{"formula": "IrNiB", "sg": "P21/m", "xc": "DFT (r2SCAN)", "V/N [Å³/atom]": 10.7}
{"formula": "Ga3Y", "sg": "Pm-3m", "xc": "DFT (r2SCAN)", "V/N [Å³/atom]": 19.2}
{"formula": "Sc2MgHf", "sg": "Pmm2", "xc": "DFT (r2SCAN)", "V/N [Å³/atom]": 23.4}
{"formula": "ordered SrZr0.25Ti0.75O3", "sg": "I4mm", "xc": "hybrid DFT (HSE06)", "V/N [Å³/atom]": 12.5}
{"formula": "MgPt3Ga3", "sg": "R-3", "xc": "DFT (r2SCAN)", "V/N [Å³/atom]": 16.3}
{"formula": "ordered Sn0.8Ge0.2Te0.8Se0.2", "sg": "R3m", "xc": "DFT (r2SCAN)", "V/N [Å³/atom]": 30.9}
{"formula": "MnErSi", "sg": "Pnma", "xc": "DFT (r2SCAN)", "V/N [Å³/atom]": 18.5}
{"formula": "ordered TiSb0.5P0.5", "sg": "P63/mmc", "xc": "DFT (r2SCAN)", "V/N [Å³/atom]": 18.0}
{"formula": "TiTe3 (titanium tritelluride)", "sg": "P21/m", "xc": "r2SCAN+D4", "V/N [Å³/atom]": 27.5}
{"formula": "Bi3AsSe3", "sg": "P21/m", "xc": "DFT (r2SCAN)", "V/N [Å³/atom]": 30.9}
{"formula": "ordered Cr2Ga0.5Al0.5C", "sg": "P-6m2", "xc": "DFT (r2SCAN)", "V/N [Å³/atom]": 11.3}
{"formula": "ordered CdTe0.8Se0.2", "sg": "R3m", "xc": "r2SCAN+rVV10", "V/N [Å³/atom]": 33.3}
{"formula": "Pr2Ni3Si5", "sg": "Ibam", "xc": "DFT (r2SCAN)", "V/N [Å³/atom]": 15.9}
{"formula": "Sn2MgNa2S6", "sg": "C2/m", "xc": "hybrid DFT (HSE06)", "V/N [Å³/atom]": 22.2}
{"formula": "SnZr8", "sg": "I4/mmm", "xc": "DFT (r2SCAN)", "V/N [Å³/atom]": 22.9}
{"formula": "Li5VSi2O8", "sg": "P21", "xc": "r2SCAN+U", "V/N [Å³/atom]": 10.3}
{"formula": "ordered Ge0.5Si0.5O2", "sg": "I-4", "xc": "DFT (r2SCAN)", "V/N [Å³/atom]": 15.3}
{"formula": "chalcopyrite lithium gallium telluride", "xc": "DFT (r2SCAN)", "V/N [Å³/atom]": 30.0}
{"formula": "TaCoCa2O6", "sg": "P21/m", "xc": "r2SCAN+U", "V/N [Å³/atom]": 11.6}
{"formula": "AlInMnS4", "sg": "I-4", "xc": "r2SCAN+rVV10", "V/N [Å³/atom]": 22.7}
{"formula": "Pt8ScP2", "sg": "C2/m", "xc": "DFT (r2SCAN)", "V/N [Å³/atom]": 16.1}
{"formula": "CuPbAsO4", "sg": "P-1", "xc": "r2SCANh", "V/N [Å³/atom]": 15.4}
{"formula": "zinc-blende CdTe", "sg": "F-43m", "xc": "HSE06+D3", "V/N [Å³/atom]": 33.5, "experimental value": "volume 34.01 Å³/atom (diffraction)"}
{"formula": "Ga2Ba6O", "sg": "P21/c", "xc": "hybrid DFT (HSE06)", "V/N [Å³/atom]": 39.4}
{"formula": "AgGe4Te5", "sg": "I4/mmm", "xc": "DFT (r2SCAN)", "V/N [Å³/atom]": 26.0}
{"formula": "ZrGe2 (zirconium digermanide)", "sg": "Cmcm", "xc": "DFT (r2SCAN)", "V/N [Å³/atom]": 18.3, "experimental value": "volume 17.78 Å³/atom (diffraction)"}
{"formula": "Mo2Ba3O7", "sg": "I4/mmm", "xc": "r2SCANh", "V/N [Å³/atom]": 14.8}
{"formula": "MnSrS2", "sg": "Pnma", "xc": "r2SCAN+rVV10", "V/N [Å³/atom]": 22.9}
{"formula": "Al3Cu2Ba", "sg": "P6/mmm", "xc": "DFT (r2SCAN)", "V/N [Å³/atom]": 19.2}
{"formula": "Y6Se2S3", "sg": "C2/m", "xc": "r2SCAN+rVV10", "V/N [Å³/atom]": 23.5}
{"formula": "Ga3Fe2Mn", "sg": "C2/m", "xc": "DFT (r2SCAN)", "V/N [Å³/atom]": 13.2}
{"formula": "Co12YB6", "sg": "R-3m", "xc": "DFT (r2SCAN)", "V/N [Å³/atom]": 9.8}